Calculated properties

We ran HSE06+D3(BJ) on trigonal Te [No. 152] ((11-20) in-plane biaxial strain of -0.75%) and found that its calculated min. direct gap is 0.367 eV. As measured, unstrained Te (P3121) has a band gap of 0.33 eV.

We ran HSE06@PBE on a two-dimensional crystal of BiSb3Te6 and found that its calculated min. direct gap is 1.364 eV.

When a sheet of BiSbSe2Te (-2% biaxial strain in its plane) is calculated with SCAN, the calculated min. direct gap is 1.267 eV.

When Cu5ClBr4 [I4/mmm] is calculated with DFT (PBE) (remark: doubtful: the gap is so narrow that the bands may be crossed or inverted), the calculated min. direct gap is 1.045 eV.

We ran HSE06 hybrid DFT on a two-dimensional crystal of Mo2Se2STe and found that its calculated min. direct gap is 1.915 eV.

When orthorhombic TaVO5 [No. 31] ((100) in-plane biaxial strain of +1.5%) is calculated with DFT (PBE), the calculated min. direct gap is 1.903 eV.

When SnF2Br2 [Cmmm] is calculated with HSE06 hybrid DFT, the calculated min. direct gap is 2.471 eV.

When wurtzite GaN [P63mc] (+4.5% shear strain between [1-100] and [0001]) is calculated with mBJ, the calculated min. direct gap is 3.010 eV. Measurements on unstrained GaN (P63mc) find a band gap of 3.4 eV (bulk).